First-principles data

Crystal	Space group	Case	Method	Remark	E_vac − E_VBM [eV]	observed
MgSb2O6	P42/mnm	(100) surface, 4.7 Å film	DFT (PBE)	-	8.04	-
GaAl3Sb4(11-20) surface	R3m	d_slab = 4.4 Å	DFT (PBE)	-	5.05	-
anatase titanium(IV) oxide(110) surface	-	d_slab = 6.7 Å	HSE06 hybrid DFT	-	7.51	TiO2 (anatase, I41/amd): ionisation energy = 7.3 eV (valence band maximum relative to vacuum)
α-caesium chloride(110) surface	Pm-3m	d_slab = 11.5 Å	DFT (PBEsol)	-	5.44	CsCl (Pm-3m): ionisation energy = 7.71 eV (photoelectric threshold)
sodium cuprate(III) (NaCuO2)	C2/m	(010) surface plane, d_slab = 4.2 Å	DFT (PBE)	-	4.76	-
rutile tin(IV) oxide(100) surface	P42/mnm	d_slab = 7.2 Å	DFT-LDA	-	8.10	SnO2 (P42/mnm): ionisation energy = 8.6 eV
TlCl	Fm-3m	(001) surface, 9.8 Å film	DFT (PBE)	-	5.59	-
3R-moly disulfide	-	two-dimensional crystal, 3-layer slab	PBE0@PBE	doubtful	5.70	MoS2 (2H monolayer, P63/mmc): ionisation energy = 6.02 eV (monolayer, UPS)
1T-PtSSe	-	two-dimensional crystal, 1-layer	DFT-LDA	doubtful	6.54	-
LiGaO2	I41/amd	(001) surface, 6.4 Å film	DFT (PBEsol)	-	5.66	-
Mg3Cd2O5(010) surface	Immm	d_slab = 4.4 Å	DFT (PBE)	-	5.06	-
GeSi5(100) surface	Imm2	5.8 Å layer with hydrogen surface passivation	DFT (PBEsol)	-	4.77	-
SrCd2P2	P-3m1	(0001) surface, 22.0 Å film	DFT (PBE)	-	4.19	-
InGaNAs(11-20) surface	R3m	d_slab = 3.8 Å	DFT-LDA	-	5.57	-
monoclinic indium digermanate(110) surface	-	d_slab = 5.3 Å	DFT (PBE)	-	7.40	-
CaTi2O5(010) surface	Pmmn	d_slab = 5.9 Å	DFT (PBE)	-	6.69	-
wurtzite cadmium(II) telluride(11-20) surface	-	d_slab = 9.2 Å	SCAN	-	5.61	CdTe (phase not stated): ionisation energy = 5.78 eV (photothreshold)
Ga2AlP3	I-4m2	(100) surface, 7.7 Å film	DFT (PBE)	-	5.52	-
BiSbTe3	-	neutral antisite bismuth on the antimony sublattice (Bi_Sb) in a sheet, supercell of 20 atoms	DFT-LDA	-	5.39	-
β-Ga2O3	C2/m	(100) surface, 17.9 Å film	vdW-DF2	-	7.40	-
InAlN2(11-20) surface	P3m1	d_slab = 9.9 Å	DFT (PBE)	-	5.32	-
platinum disulphide (PtS2)	P-3m1	two-dimensional crystal, 1-layer	DFT-LDA	-	6.53	-
In2Ga3As5	R3m	(11-20) surface, 4.1 Å film	r2SCAN+D3(BJ)	-	5.41	-
LiAg2Br3(100) surface	Cmmm	d_slab = 8.4 Å	HSE06 hybrid DFT	-	5.87	-